Calculated properties

FeAsO3 (space group Pnma), (001) surface by r2SCAN+U → valence band maximum below the vacuum level 5.99 eV
full-Heusler Co2VSi by r2SCAN meta-GGA → volume per atom 11.2 Å³/atom
Mg2Ga(10-12) (space group P-62c, hexagonal) by r2SCAN meta-GGA → surface energy σ 0.78 J m-2
Mn2SiO4 (space group Pnma), (100) surface by r2SCAN+U → valence band maximum below the vacuum level 4.52 eV
monoclinic MgWO4 by AFQMC on the volume (with the RPA's size correction) → auxiliary-field QMC bulk modulus B 135.4 GPa, volume from auxiliary-field quantum Monte Carlo 10.89 Å³/atom, AFQMC volume correction -0.4 % [lab value: bulk modulus 160 GPa (wolframite, powder, high-pressure x-ray diffraction), volume 10.98 Å³/atom (diffraction)]
double perovskite Ba2NiMoO6 by r2SCAN meta-GGA → largest atom-resolved magnetic moment 1.66 μ_B, saturation magnetic polarisation Js 0.00 T, E(lowest non-FM order) − E(FM) -27 meV per magnetic atom [lab value: ordered moment 2.04 μB (for Ni, by neutron diffraction, on a powder)]
wolframite InNbO4 by the Wannier-Mott model (on r2SCAN's masses and permittivity) → exciton binding energy in the hydrogenic Wannier model 0.501 eV, effective Bohr radius of the Mott-Wannier exciton 3.0 angstrom
Zr4NbTe4 (space group I4/m, tetragonal) by r2SCAN meta-GGA → volume per atom 24.9 Å³/atom